Simulation summary

According to DFT-PBE, trigonal SnO2 [P3221] has a theoretical bandgap energy of 1.8 eV. In the lab, SnO2 (P42/mnm) shows a band gap of 3.6 eV (300 K, optical).
At the PET-OMat-S (machine-learned potential) level, orthorhombic TaTi3Si4 [Pmmm] (-3% uniaxial deformation along [100]) shows a strain energy per atom of 6.423 meV per atom and a uniaxial stress σ (positive in tension) of -4.573 GPa.
According to GFN1-xTB (tight binding), zinc blende Si0.5Ge0.5 has a bulk modulus K of 76 GPa.
At the PET-OMAD-S (machine-learned potential) level, GaAl5N4As2 [P3m1] shows a C44 of 50.40 GPa, a Hill-averaged Poisson ratio of 0.323, a polycrystalline longitudinal sound velocity of 6.793 km s⁻¹, a vt (polycrystal) of 3.472 km s⁻¹ and a Debye temperature from elastic constants of 481.1 K.
At the DFT-PBEsol level, Ru4GeSi3 [R3] (on the lattice of Co4GeSi3) (remark: doubtful: the gap is so narrow that the bands may be crossed or inverted) shows a theoretical bandgap energy of 0.1 eV.
At the DFT (LDA) level, Na4Mn4PAs3 [P4mm] (+0.8% biaxial strain in the (100) plane) shows a largest single-site spin moment (m_max) of 3.718 Bohr magnetons.
At the DFT-PBE level, In3PAsBi [Pm] (on the lattice of In3PAsSb) shows an avg. NN distance rNN of 2.654 Å and a Bi-site bond length averaged over the 4 nearest neighbours of 2.858 Å.
At the PBE0@PBE level, trigonal PbCdS2 [P3m1] (external pressure of 2 GPa) shows a theoretical bandgap energy of 2.4 eV.
According to DFT-PBEsol, half-Heusler TiCoSb (+1.2% uniaxial deformation along [110]) has an atomic volume of 16 Å³ per atom.
According to DFT (r2SCAN), monoclinic RuPt2NiSi4 [Pm] has a density of states within about 0.2 eV of the Fermi energy of 0.342 states/eV per atom.
At the DFT (LDA) level, tetragonal SrPd2Sb2 [I4/mmm] (external pressure of 8 GPa) shows an atomic volume of 21 Å³ per atom.
At the DFT-PBE level, orthorhombic HfWO5 [Pmn21] shows an atomic volume of 15 Å³ per atom.